Simulation summary

TaSe2 (space group R-3m) by rev-vdW-DF2 => density of states within about 0.4 eV of the Fermi level 0.490 states/eV per atom
Nb-Ta-Ti-Mo compound Nb3TaTiMo2 (space group R3m, #160), superlattice with 1/1 periodicity by DFT-LDA => density of states within about 0.4 eV of the Fermi level 1.102 states/eV per atom
Cl2CrFIn (space group P4/mmm, #123) by r2SCAN meta-GGA => density of states within about 0.4 eV of the Fermi level 0.150 states/eV per atom, spin polarisation near the Fermi level 99.89 %, largest spin moment on one atom 3.762 μB
C15 Mn2Zr by DFT (PBEsol) => density of states within about 0.4 eV of the Fermi level 1.236 states/eV per atom, spin polarisation near the Fermi level 25.80 %, largest spin moment on one atom 0.797 μB, magnetocrystalline anisotropy (positive for an easy axis) 0.000 meV/atom, magnetocrystalline anisotropy per volume (positive for an easy axis) 0.000 MJ/m³, orbital moment of the most magnetic element -0.008 μB
MgNd2CoCd (space group P4/mmm) by DFT (PBEsol) => density of states within about 0.4 eV of the Fermi level 2.773 states/eV per atom, spin polarisation near the Fermi level 75.86 %, largest spin moment on one atom 3.122 μB
Zr-Cu-Zn-Ga compound Zr4CuZnGa2 (space group R-3m, #166) by optB88-vdW => density of states within about 0.4 eV of the Fermi level 0.717 states/eV per atom
Zr-Ta-Fe-Co compound Zr2Ta2FeCo (space group P422, #89), superlattice with 2/2 periodicity by MS0 => density of states within about 0.4 eV of the Fermi level 1.054 states/eV per atom
Sc2Cu4Al3Ga3 (space group P6/mmm), 1 + 1 superlattice by DFT (PBEsol) => density of states within about 0.4 eV of the Fermi level 0.315 states/eV per atom
Y-Pt-Pd-In compound YPtPdIn (space group P63mc, #186) by MN12-SX => density of states within about 0.4 eV of the Fermi level 0.452 states/eV per atom
hafnium zirconium boride (HfZrB4) (space group P6/mmm, #191), superlattice with 2/2 periodicity by HSE06 hybrid DFT => density of states within about 0.4 eV of the Fermi level 0.083 states/eV per atom, shear modulus (Hill average) 259.6 GPa, Young's modulus (Hill average) 582.6 GPa, elastic constant C11 626.2 GPa, elastic constant C12 54.84 GPa, elastic constant C13 120.2 GPa [expt.: HfZrB4 (alloy, P6/mmm): Young's modulus = 528.2 GPa (98% dense, micro-indentation)]
Ti6NbMoCu4 (space group Pmmm), 1 + 1 superlattice by HSE06 hybrid DFT => density of states within about 0.4 eV of the Fermi level 0.878 states/eV per atom
V4Cr (space group R-3m) by vdW-DF-cx => density of states within about 0.4 eV of the Fermi level 1.350 states/eV per atom
tantalum tungsten sulfide (TaWS4) (space group R3m, #160), superlattice with 2/2 periodicity by HSE06+D3(BJ) => density of states within about 0.4 eV of the Fermi level 0.267 states/eV per atom
AlGaNiPt2Ti (space group Pmm2, #25), superlattice with 1/1 periodicity by SOGGA => density of states within about 0.4 eV of the Fermi level 0.671 states/eV per atom
tantalum molybdenum carbide (TaMoC2) (space group P-6m2, #187), superlattice with 2/2 periodicity by r2SCAN meta-GGA => density of states within about 0.4 eV of the Fermi level 0.460 states/eV per atom
AlCoGaSc4Zn (space group R3m, #160), superlattice with 1/1 periodicity by r2SCAN meta-GGA => density of states within about 0.4 eV of the Fermi level 0.442 states/eV per atom, spin polarisation near the Fermi level 7.40 %, largest spin moment on one atom 1.581 μB
Ta-Pt-Ni compound TaPt2Ni (space group I4/mmm, #139) by BEEF-vdW => density of states within about 0.4 eV of the Fermi level 0.516 states/eV per atom
Mn-Co-Ga compound MnCo3Ga2 (space group Cmmm, #65) by DFT-LDA => density of states within about 0.4 eV of the Fermi level 0.715 states/eV per atom, spin polarisation near the Fermi level 36.89 %, largest spin moment on one atom 2.721 μB
gadolinium rhodium carbide (GdRh3C) (space group Pm-3m, #221) by MS-B86bl => density of states within about 0.4 eV of the Fermi level 0.291 states/eV per atom, spin polarisation near the Fermi level 1.20 %, largest spin moment on one atom 6.859 μB
Cu2GeNi2SiSr2 (space group P3m1, #156), superlattice with 1/1 periodicity by HSE06 hybrid DFT => density of states within about 0.4 eV of the Fermi level 0.348 states/eV per atom
2H-NbS2 (space group P63/mmc) by HISS => density of states within about 0.4 eV of the Fermi level 0.600 states/eV per atom
CrB-type yttrium monosilicide by DFT-LDA => density of states within about 0.4 eV of the Fermi level 0.562 states/eV per atom
Cu6TiIn (space group Pmm2), 1 + 1 superlattice by HSE06 hybrid DFT => density of states within about 0.4 eV of the Fermi level 0.337 states/eV per atom
manganese chromium sulfide (MnCrS4) (space group P-6m2, #187), superlattice with 1/1 periodicity by rev-vdW-DF2+SOC => density of states within about 0.4 eV of the Fermi level 0.339 states/eV per atom, largest spin moment on one atom 1.131 μB, largest orbital moment on one atom, in size 0.048 μB